a (11$\bar{2}$0)-oriented BaMgAgGa surface [R3m] (7.0 Å film) was studied in DFT (PBEsol), where its computed band gap equals 0.0 eV. A thin (100)-oriented layer of V$_2$MnPd$_8$ (about 13 Å thick (on the ordered crystal's own axes), with Ag for the outermost Pd) was studied in DFT (r2SCAN) (remark: doubtful), where its vacuum work function equals 3.8 eV. Within r2SCAN+rVV10, a 2D form of TiCr$_3$Te$_8$ [R$\bar{3}$m] (1 layer) is found to have a magnetic moment of 0.7 μ_B/atom. a (100)-oriented BaPdInSn$_2$ surface [I4mm] (4.8 Å film) was studied in DFT (LDA), where its vacuum work function equals 3.4 eV. Within DFT (r2SCAN), a (010)-oriented CoAl$_2$Si$_2$ surface [C2/m] (5.5 Å film) is found to have a vacuum work function of 4.8 eV. The (001) surface of UTcC2 [Pnma] (16.4 Å film) was studied in DFT (r2SCAN), where its surface energy per unit area equals 2.7 J m⁻². In$_4$AlAs$_4$Sb [I$\bar{4}$m2] was studied in hybrid DFT (HSE06), where its computed width of the largest electronic gap close to E$_F$ equals 0.488 eV and its computed energy gap between occupied and unoccupied states equals 0.488 eV. SrBiO$_3$ [R$\bar{3}$] was studied in hybrid DFT (HSE06), where its V/N equals 16 Å^3/atom. When SrBiO3 (P21/c) is measured, the volume is 15.38 Å³/atom (diffraction).